First-principles data

Y2CoNi (space group P4/mmm, No. 123) was studied in HSE06, where its net magnetic moment μ equals 0.2 μB per atom. Within WC, fct CoPt (-2.25% biaxial strain in (001), no Poisson relaxation) is found to have a net magnetic moment μ of 1.1 μB per atom. When unstrained CoPt (P4/mmm) is measured, the net moment is 1.2 μB/atom. CdVF6 (space group Fm-3m, No. 225) (magnetic moments reversed on every other (001) plane) was studied in HSE06, where its net magnetic moment μ equals 0.0 μB per atom. Within PBEsol, Fe11Si (space group Cmmm, No. 65) is found to have a net magnetic moment μ of 1.9 μB per atom. UMo4Al8 (space group I4/mmm, No. 139) was studied in PBEsol, where its net magnetic moment μ equals 0.1 μB per atom. Within LDA, TiVO4 (space group Pmc21, No. 26) is found to have a net magnetic moment μ of 0.2 μB per atom. Fe4Pt5Ni (space group P4/mmm) was studied in r2SCAN, where its net magnetic moment μ equals 1.5 μB per atom. V3MnO8 (space group Cm) was studied in PBEsol, where its net magnetic moment μ equals 0.5 μB per atom.